## In2Ga2P3As (R3m), silicon-on-phosphorus substitution (SiP) (next to 3 Ga and 1 In), 1 in 12
DFT (r2SCAN) results
substitution energy: 1.63 eV

## CsCuO2 (Cmcm), zinc-on-copper substitution (ZnCu), 25% Zn
B3LYP results
remark: doubtful
calculated widest gap near the Fermi level: 2.154 eV

## Na9Sb2P (Immm)
DFT (PBEsol) results
shear modulus (Hill average): 13.47 GPa
Young's modulus (Hill average): 33.86 GPa
highest zone-centre vibration of the computed cell: 226.2 cm⁻¹
energy of mixing from Na3P and Na3Sb in the Fm-3m structure: 1.880 meV/atom
Poisson's ratio (Hill average): 0.257
longitudinal speed of sound in a polycrystal: 3.868 km/s

## TaS2 (R-3m), atomically thin sheet, 2 layers
rev-vdW-DF2 results
cleavage energy: 0.54 J/m2

## Y2AlSnSi2 (C2/m), (010)-oriented surface, 4.2 Å film
DFT (PBE) results
density of states within about 0.2 eV of the Fermi level: 0.532 states/eV per atom

## Li2VO2F (C2/m), (110) surface, 7.9 Å film
DFT (r2SCAN) results
ionization energy: 3.20 eV

## Pt3S2Se4 (C2/m)
PBE+D3(BJ) results
lattice constant a: 6.408 Å
lattice constant b: 11.10 Å
lattice constant c: 4.868 Å

## SnSi2Ge3 (Imm2)
PET-OMat-S+D3(BJ) (machine-learned potential) results
bulk modulus: 65 GPa

## GaAl2P2As (Imm2), neutral arsenic on the phosphorus site (AsP), 30-atom cell
HSE06@PBE results
calculated widest gap near the Fermi level: 2.080 eV
calculated gap between filled and empty levels: 2.080 eV

## beta-InGaO3
r2SCANh results
calculated band gap: 3.22 eV
observed: band gap 3.3 eV (β-Ga2O3 type, approximate)

## rock-salt NaBr, (001)-oriented surface, 8.9 Å film
DFT (r2SCAN) results
electron affinity: 1.54 eV
observed: NaBr (Fm-3m): electron affinity 0.4 eV (experimental parameter quoted from the review by Poole et al.)

## Sr2AgO4 (I4/mmm)
DFT (LDA) results
remark: doubtful: it includes the strain energy of another functional's geometry
energy of formation: -1.93 eV/atom

## MgO, (110)-oriented surface, 19.3 Å film
DFT (PBEsol) results
ionization energy: 4.68 eV
observed: MgO (Fm-3m): ionisation energy 6.7 eV (MIES)

## Pt2Mo-type VNi2 (Immm), (001) surface, 3.8 Å film
PET-OMAD-S (machine-learned potential) results
surface energy: 2.91 J/m2

## Co9Cu (Amm2), (010) surface, 12.5 Å film
DFT (PBE) results
mean distance to the nearest neighbour: 2.439 Å
distance between the film's outermost nuclei: 11.12 Å
shortest distance between two atoms: 2.393 Å

## ScAlN2 (P4/mmm)
SevenNet-0 (machine-learned potential) results
elastic Debye temperature: 899.7 K

## CrO3 (Ama2), N substituting for O (site 1 of 3), 4.17% N
PBE+D3(BJ) results
remark: doubtful
largest spin moment on one atom: 0.485 μB

## CoAuSi2 (Pmn21), (100)-oriented surface, 7.0 Å film
DFT (PBEsol) results
density of states within about 0.2 eV of the Fermi level: 0.580 states/eV per atom

## ZnSe, (110)-oriented surface, 4.0 Å film
MACE-MPA-0+D3(BJ) (machine-learned potential) results
surface energy: 0.47 J/m2
observed: surface energy 0.6 J/m² ((110) face, fracture energy, fracture experiments)

## TiMoN2 (P-6m2), (11-20)-oriented surface, 7.1 Å film
DFT (PBE) results
density of states within about 0.2 eV of the Fermi level: 0.761 states/eV per atom

## β-Si3N4 (P63/m), neutral Si vacancy, 42-atom cell
DFT (PBEsol) results
mean outward shift of the defect site's first shell of neighbours: 0.093 Å
largest shift of a host atom: 0.177 Å

## NaAgSc2Te2Se2 (P4/mmm)
PET-MAD-S 1.6 (machine-learned potential) results
shear modulus (Hill average): 32.65 GPa
Young's modulus (Hill average): 84.06 GPa
elastic constant C11: 120.7 GPa
elastic constant C12: 37.63 GPa
elastic constant C13: 32.23 GPa
elastic constant C33: 149.5 GPa

## MoWO6 (P4mm)
DFT (PBE) results
volume: 14.4 Å³/atom

## NbWS4 (P1)
r2SCAN+rVV10 results
remark: doubtful
density of states within about 0.4 eV of the Fermi level: 0.398 states/eV per atom

## AuNiSn, (001)-cut slab, about 12 Å thick, with In for the outermost Sn
AM05 results
work function: 3.94 eV

## 3C-SiC, nitrogen-on-carbon substitution (NC), 3.7% N
DFT (r2SCAN) results
remark: doubtful
net spin moment of the cell: 0.000 μB
largest spin moment on one atom: 0.000 μB

## Ni2Cu2N (P4/mmm), aluminum-on-copper substitution (AlCu), 12.5% Al
DFT (r2SCAN) results
remark: doubtful
density of states within about 0.4 eV of the Fermi level: 0.465 states/eV per atom

## Cd3SSe2 (I-4m2), (100)-oriented surface, 8.6 Å film
PET-OMAD-S (machine-learned potential) results
surface energy: 0.35 J/m2

## beta-LiPb
MACE-MPA-0 (machine-learned potential) results
energy of formation: -0.27 eV/atom
observed: formation enthalpy -61.2 kJ/mol, or -0.317 eV/atom (β-brass type, 298 K)

## ScAl5N6 (C2/m), carbon-on-nitrogen substitution (CN) (site 2 of 2), 1 in 18
PET-OMat-S (machine-learned potential) results
substitution energy: 3.78 eV

## Sc3AlInN5 (Cmcm)
DFT (r2SCAN) results
mean electron mass: 0.32 m_e

## GeSSe, neutral S-on-Se antisite in a sheet, 36-atom cell
hybrid DFT (HSE06) results
calculated widest gap near the Fermi level: 0.823 eV
calculated gap between filled and empty levels: 0.823 eV